Computed values

| Compound | Space group | System | Functional | Remark | Result | measured |
|---|---|---|---|---|---|---|
| CsHgBrI2 (010) | P2_1/m | film 10.1 angstroms in thickness | DFT-r2SCAN | - | calculated band gap 2.5 eV | - |
| wurtzite ZnS | P63mc | Bi substituting for Zn, 1 in 18 | SCAN+rVV10 | - | net spin magnetisation per cell 1 μ_B; maximum local spin moment 0.293 μ_B | - |
| LuIr3B2 | P6/mmm | point defect V_B^0, 36-atom cell, μi = μi(pure element) | PET-OMAD-S (machine-learned potential) | - | defect formation enthalpy ΔHf 0.5 eV | - |
| HfTa3Nb2N6 | P3m1 | neutral Nb vacancy (site 1 of 2), 48-atom cell, from the pure elements | PET-MAD-S 1.6 (machine-learned potential) | - | defect formation enthalpy ΔHf 1.5 eV | - |
| Cs2ThI6 (10-10) | P-3m1 | film 14.5 angstroms in thickness | DFT-r2SCAN | - | electron affinity χ 2.4 eV | - |
| La3CoAl3Sn2 | P31m | - | DFT-HSE06 | doubtful: the average over energy may be far from the value at the Fermi level itself, and can even change the other way | electronic density of states near the Fermi level (within about 0.4 eV) 0.314 states/eV per atom | - |
| MgYSc4 (101) | P4/mmm | film 9.6 angstroms in thickness | DFT-HSE06 | doubtful: it includes the strain energy of another functional's geometry | surface energy per unit area 1.1 J/m² | - |
| TaW3Mo4 (010) | Immm | film 8.9 angstroms in thickness | EAM (force field) | - | surface energy per unit area 2.3 J/m² | - |
| Na3ErCl6 (010) | P2_1/c | film 7.3 angstroms in thickness | DFT-PBEsol | - | average nearest-neighbour interatomic distance 2.622 Å; distance between the top and bottom atomic planes of the slab 6.852 Å; minimum interatomic distance 2.543 Å | - |
| NiAs-type TiSe | P63/mmc | Ag substituting for Ti, 1 in 18 | DFT-HSE06 | - | substitutional energy 2.6 eV | - |
| Au6Zn8Ga (0001) | R-3 | film 10.7 angstroms in thickness | PET-OMAD-S (machine-learned potential) | - | surface energy per unit area 1.0 J/m² | - |
| CaPdPtAu4 | I-4m2 | - | DFT-r2SCAN | - | calculated band gap 0.0 eV | - |
| TiNi5Cu2 (100) | I4/mmm | film 3.6 angstroms in thickness | DFT-HSE06 | - | electronic density of states near the Fermi level (within about 0.2 eV) 0.425 states/eV per atom | - |
| SrFe2PAs | I4mm | - | WC | - | electronic density of states near the Fermi level (within about 0.4 eV) 0.677 states/eV per atom | - |
| Sn4Sb3Te | Cmmm | point defect V_Sb^0 (site 1 of 2), 32-atom cell, μi = μi(pure element) | DFT-r2SCAN | - | defect formation enthalpy ΔHf 0.9 eV | - |
| BaPdLiZn | R3m | - | AM05 | - | calculated band gap 0.0 eV | - |
| KAt | Fm-3m | point defect H_i^0, 32-atom supercell | DD-RSH-CAM | doubtful: differences from other cells or methods may come from unequal k-meshes, smearings or other settings | maximum local spin moment 0.342 μ_B | - |
| CsTaP2O8 | C2/m | N substituting for O (site 2 of 3), 1 in 24 | r²SCAN+rVV10 | - | net spin magnetisation per cell 1 μ_B; maximum local spin moment 0.549 μ_B | - |
| KCr3O8 | P-1 | point defect V_Cr^0 (6-fold site), 36-atom cell, μi = μi(pure element) | r²SCAN+rVV10 | - | defect formation enthalpy ΔHf 9.2 eV | - |
| melilite-type Sr2CuSi2O7 | - | - | r²SCAN+D4 | - | heat of formation -2.8 eV/atom | - |
| TiCrMnAl (110) | F-43m | film 6.3 angstroms in thickness | MACE-MPA-0 (machine-learned potential) | - | surface energy per unit area 1.9 J/m² | - |
| TiIr2Al | I4/mmm | point defect Ag_Ir, substituted fraction x = 1/16 | DFT-PBEsol | - | electronic density of states near the Fermi level (within about 0.4 eV) 0.374 states/eV per atom | - |
| SrFeN2 (110) | P2_1/c | film 8.8 angstroms in thickness | N12 | - | electronic density of states near the Fermi level (within about 0.2 eV) 0.607 states/eV per atom | - |
| Cu3Sn | - | (111) film, about 9 Å thick, with Al for the outermost Sn | DFT-PBEsol | doubtful | electronic density of states near the Fermi level (within about 0.2 eV) 0.467 states/eV per atom | - |
| Nb4V2Mo3 (10-10) | P-3m1 | film 7.8 angstroms in thickness | r²SCAN+SOC | - | WF 3.8 eV | - |
| stannite Cu2CdSnS4 | - | point defect Mn_Cu, substituted fraction x = 1/8 | DFT-PBEsol | doubtful: the moment doesn't fit the electron count, so bands are partly filled on this k-mesh | net spin magnetisation per cell 4.37 μ_B; maximum local spin moment 3.840 μ_B | - |
| α-Cu2As2O7 | - | point defect V_O^0 (site 3 of 4), 44-atom supercell | PBE0 | not the ground state | calculated widest band gap in the vicinity of the Fermi level 3.157 eV; calculated occupied-unoccupied gap 3.157 eV; net spin magnetisation per cell 8 μ_B; maximum local spin moment 0.806 μ_B | - |
| V5S8 | C2/m | - | SOGGA11 | - | electronic density of states near the Fermi level (within about 0.4 eV) 0.842 states/eV per atom; spin polarization P close to the Fermi level 12.29 %; maximum local spin moment 1.567 μ_B | ordered moment = 1.5 μB (for V, neutron diffraction) |
| RhRu3Ni2 | Pm | - | PBEsol+DMFT | - | largest local d moment surviving at long times in the paramagnet 0.188 μ_B; max. instantaneous d moment 1.593 μ_B; quasiparticle mass renormalisation 1.365 | - |
| spinel MgV2O4 | - | point defect Hf_Mg, substituted fraction x = 1/4 | DFT-r2SCAN | not the ground state | a-axis lattice constant 8.491 Å; average of the 4 shortest interatomic distances from the doping site 1.960 Å; relative change in mean atomic volume 3.348 % | - |
| Co2Pt4CuAl (010) | Cm | film 5.4 angstroms in thickness | DFT-r2SCAN | - | surface energy per unit area 1.9 J/m² | - |
| Bi2O2Se | C2/c | - | DFT-PBEsol | - | volume per atom 19 A^3/atom | Bi2O2Se (I4/mmm): volume = 18.49 Å³/atom (diffraction) |